Crystal  Symmetry  System  experiment  Method  Remark  Result
orthorhombic ScNbSi₂  Pmc2₁  -  -  DFT-LDA  -  DOS near EF (about ±0.2 eV) 0.266 states/eV per atom
Na3Sb  Pmm2  at 4 GPa  -  DFT-LDA  doubtful  DOS near EF (about ±0.2 eV) 0.189 states/eV per atom; avg. Fermi velocity vF 7.721 10⁵ m/s
orthorhombic LaMnSi₂  Cmcm  -  ordered moment 2.07 μB (TbFeSi2 type, for Mn, neutron diffraction)  RPBE  -  DOS near EF (about ±0.2 eV) 0.381 states/eV per atom; spin polarisation of the electronic states near the Fermi level -17.90 %; highest spin moment of any atom 1.932 μ_B
Ti2CGe MAX phase  P63/mmc  +3% uniaxial strain along [0001]  -  DFT-LDA  doubtful  DOS near EF (about ±0.2 eV) 0.413 states/eV per atom
A15 Mo3Ga  Pm-3n  -0.75% uniaxial strain along [001]  -  r²SCAN  -  DOS near EF (about ±0.2 eV) 0.423 states/eV per atom; E_strained − E_unstrained 1.111 meV atom⁻¹; uniaxial normal stress (compression negative) -2.996 GPa
tetragonal LaMn₂Si₂  I4/mmm  +3% uniaxial strain along [110]  unstrained LaMn2Si2 (I4/mmm): ordered moment 2.4 μB (for Mn, 2 K, neutron diffraction)  GGA-PBE  -  DOS near EF (about ±0.2 eV) 0.616 states/eV per atom; spin polarisation of the electronic states near the Fermi level -21.17 %; highest spin moment of any atom 1.947 μ_B; E_strained − E_unstrained 8.731 meV atom⁻¹; uniaxial normal stress (compression negative) 5.438 GPa
tetragonal HfZr₂N₃  I4/mmm  +2% biaxial strain in the (100) plane  -  optB86b-vdW  doubtful: the k-mesh, or the interpolation on it, may be too coarse  DOS near EF (about ±0.2 eV) 0.314 states/eV per atom
monoclinic Ga₂SeTe₂  C2/m  -  -  PBE+D3(BJ)  -  DOS near EF (about ±0.2 eV) 0.343 states/eV per atom
Ag  -  -  shear modulus 27 GPa (approximate), Young's modulus 83 GPa (fcc), C11 124 GPa (single crystal, 300 K), C12 90.7 GPa (fcc, single crystal, 298 K, adiabatic)  GGA-PBE  -  DOS near EF (about ±0.2 eV) 0.262 states/eV per atom; avg. Fermi velocity vF 14.24 10⁵ m/s; Hill shear modulus 29.01 GPa; E_VRH 78.84 GPa; elastic stiffness constant C11 114.0 GPa; elastic stiffness constant C12 82.75 GPa
rhombohedral V₂O₃  -  +1.5% biaxial strain in the (0001) plane  -  GGA-PBE  doubtful  DOS near EF (about ±0.2 eV) 0.326 states/eV per atom; spin polarisation of the electronic states near the Fermi level 49.79 %
ReSSe  -  sheet  -  GGA-PBEsol  -  DOS near EF (about ±0.2 eV) 0.537 states/eV per atom; mean in-plane stiffness (2D Young's modulus) 132.1 N/m
hexagonal WTiS₂Se₂  P6̄m2  -  -  DFT-LDA  -  DOS near EF (about ±0.2 eV) 0.249 states/eV per atom
hexagonal HfMoN₂  P6̄m2  -  -  DFT-LDA  -  DOS near EF (about ±0.2 eV) 0.439 states/eV per atom; avg. Fermi velocity vF 4.462 10⁵ m/s
tetragonal SrBaPb₂S₆  I4̄2m  at 1 GPa  -  GGA-PBEsol  doubtful  DOS near EF (about ±0.2 eV) 0.073 states/eV per atom
HfCoRuSi2  Cmme  -  -  DFT-LDA  -  DOS near EF (about ±0.2 eV) 0.650 states/eV per atom
cubic TaPt₃  Pm3̄m  -  -  DFT-LDA  -  DOS near EF (about ±0.2 eV) 1.245 states/eV per atom; avg. Fermi velocity vF 2.624 10⁵ m/s; Hill shear modulus 85.43 GPa; E_VRH 234.5 GPa; elastic stiffness constant C11 422.0 GPa; elastic stiffness constant C12 248.5 GPa